First-principles data

Crystal  Space group  System  Method  Remark  Result  measured
MnBiSbTe4  R3m  sheet, 1 layer  r²SCAN+rVV10  -  largest spin moment on one atom 4.317 μB  -
LiFeAs  P4/nmm  (100) surface, 9.3 Å film  GGA-PBE  doubtful  density of states within about 0.2 eV of the Fermi level 0.962 states/eV per atom  -
TiPtSi  F-43m  -  GGA-PBE  -  volume 17.1 Å³ per atom  -
alpha-cristobalite silica  P4_12_12  substitutional boron on the silicon site, 1/8 substitution  GGA-PBE  -  lattice constant a 4.988 Å; lattice constant c 6.875 Å; mean distance from the doped site to its 4 nearest neighbours 1.462 Å; change in volume per atom -5.710 %  -
RuCoZnGe  F-43m  -  MACE-MPA-0 (machine-learned potential)  -  bulk modulus 190 GPa  -
FeCl2  R-3m  sheet, 2 layers  DFT-LDA  -  work function 5.35 eV  -
cadmium telluride  -  -  GGA-PBEsol  -  volume 33.9 Å³ per atom  volume = 34.01 Å³/atom (diffraction)
ordered Cs1.5K0.5AgBi  Pm  -  PBE+D3(BJ)  -  formation energy -0.34 eV per atom  -
Ba3P4  Cc  Y substituting for Ba (site 2 of 2), 1 in 12  r²SCAN+rVV10  -  substitution energy 0.57 eV  -
LiAuCuIn  F-43m  neutral copper-on-lithium antisite, 32-atom cell, chemical potentials of the pure elements  GGA-PBEsol  doubtful  formation energy 0.91 eV  -
ordered Ga0.75Al0.25N  Pm  -  GGA-PBEsol  -  volume 11.5 Å³ per atom  -
CoAl2  P-3m1  (11-20) surface, 5.5 Å film  MEAM (force field)  -  surface energy 1.51 J/m²  -
rock-salt InAs  Fm-3m  -  TPSS  doubtful  density of states within about 0.4 eV of the Fermi level 0.507 states/eV per atom  -
antifluorite lithium sulfide  -  (110) facet, 10.1 Å thick  BLYP  doubtful: it includes the strain energy of another functional's geometry  surface energy 0.43 J/m²  -
CoNiIn2  P4/mmm  (110) surface, 6.5 Å film  DFT-LDA  -  surface energy 1.31 J/m²  -
ordered W0.5Mo0.5SSe  P1  neutral vacancy on the selenium sublattice (site 2 of 4), 24-atom cell, chemical potentials of the pure elements  PBE+D3(BJ)  doubtful: it relaxed to a cell whose proportions differ from the given one's by over 8%  formation energy 3.01 eV  -
SrZn2Ag  P4/mmm  (110) facet, 12.1 Å thick  r²SCAN  -  work function 2.92 eV  -
ordered Sc0.75Al0.25N  R-3m  (11-20) facet, 4.7 Å thick  r²SCAN  doubtful: it includes the strain energy of another functional's geometry  surface energy 3.17 J/m²  -
heideite (FeTi2S4)  -  (001) facet, 5.3 Å thick  GGA-PBEsol  -  work function 4.57 eV  -
B2NP  R3m  -  PET-OMAD-S (machine-learned potential)  -  volume 8.7 Å³ per atom  -
α-lithium oxide  -  (111) facet, 10.5 Å thick  RPBE  -  ionization energy 3.72 eV  -
InGaSe2  P3m1  sheet, 2 layers  optB86b-vdW  doubtful  ionization energy 5.89 eV  -
ZnPt  P2_13  (001) facet, 7.3 Å thick  GGA-PBEsol  -  work function 5.00 eV  -
LiRh2As  Fm-3m  -  GGA-PBEsol  -  density of states within about 0.2 eV of the Fermi level 0.547 states/eV per atom; mean Fermi velocity 2.906 10⁵ m/s  -
hexagonal-diamond germanium  -  -  HSE03  -  calculated smallest direct gap 0.270 eV  -
Sc3AlO6  R3  -  GGA-PBEsol  -  calculated band gap 4.35 eV  -
marcasite chromium diantimonide  -  (010) facet, 6.9 Å thick  GGA-PBEsol  not the ground state  surface energy 0.99 J/m²  -
fluorite-type CoSi2  Fm-3m  (111) surface, 9.2 Å film  GGA-PBE  -  density of states within about 0.2 eV of the Fermi level 0.686 states/eV per atom  -
Be2Pb2As3P  R3m  -  GGA-PBEsol  doubtful: the cell and its end members may not have kept one structure  energy of mixing from BePbAs2 and BePbP2 in the R3m structure 13.42 meV/atom  -
LaAu  Pm-3m  (110) surface, 5.3 Å film  PET-MAD-S 1.6 (machine-learned potential)  -  surface energy 0.78 J/m²  -
MgCdZnO3  P3m1  Bi substituting for Mg, under -1% of biaxial strain in the (0001) plane, 1 in 4  SCAN  doubtful: it includes the strain energy of another functional's geometry  substitution energy 7.36 eV  -
Ba2CuO3  -  (001) film, about 13 Å thick (on the ordered crystal's own axes)  DFT-LDA  -  work function 2.04 eV  -